Simulation summary

Compound	Symmetry	experiment	Functional	Result
triclinic C₆H₁₆N₂O₁₀Te₂V₂	P1̄	volume = 10.21 Å³/atom (100 K, diffraction)	r2SCAN+rVV10	V/N 9.8 Å³ per atom
monoclinic SrIn₂TiF₈	P2/m	-	r2SCAN+U+rVV10	shortest Ti–F bond length 1.84 Å; shortest Sr–F bond length 2.44 Å; shortest In–F bond length 2.50 Å
tetragonal SrCu₂Ga₂	I4/mmm	-	r2SCAN	mean Bader basin volume V_Bader of Sr 18.4 Å3; mean Bader basin volume V_Bader of Cu 18.9 Å3; mean Bader basin volume V_Bader of Ga 18.9 Å3
hexagonal SrPd₆Sn₄	P6̄m2	-	r2SCAN	R at λ = 450 nm 50 %; R at λ = 550 nm 52 %; R at λ = 633 nm 52 %; R at λ = 650 nm 53 %
orthorhombic MgTa₅Ir₆	Immm	-	r2SCAN	incompressibility 273 GPa
monoclinic Ca₄RuIn	C2/c	-	r2SCAN	real dielectric function ε1(633 nm) -4.6; absorptive part ε2 of the complex permittivity for 633 nm light 14
Y2MgAl3	P63/mmc	-	r2SCAN	elastic constant C11 144 GPa; elastic constant C12 32.2 GPa; elastic constant C13 43.4 GPa; elastic constant C33 119 GPa; elastic constant C44 51.6 GPa
tetragonal Ti₂CrIr	P4/mmm	-	r2SCAN	density of states at the Fermi energy 0.46 per eV per atom
MnTi4Te8	R-3m	-	r2SCAN+rVV10	E_form -0.77 eV/atom
orthorhombic Li₆NI₂F	Pmmn	-	r2SCAN+SOC	magnitude of the valence-band spin splitting 0.00 meV; valence-band linear Rashba/Dresselhaus spin-splitting coefficient 0.00 eV Å; spin-splitting energy ΔE (CB) 0.00 meV; conduction-band spin-splitting constant α 0.00 eV Å
ScNi8	I4/mmm	-	r2SCAN	real dielectric function ε1(633 nm) -6.4; absorptive part ε2 of the complex permittivity for 633 nm light 24
monoclinic Sr₄Ag₂Au₅	P2/m	-	r2SCAN	ε2^inter(3 eV) 4.9; ε2^inter(5 eV) 4.8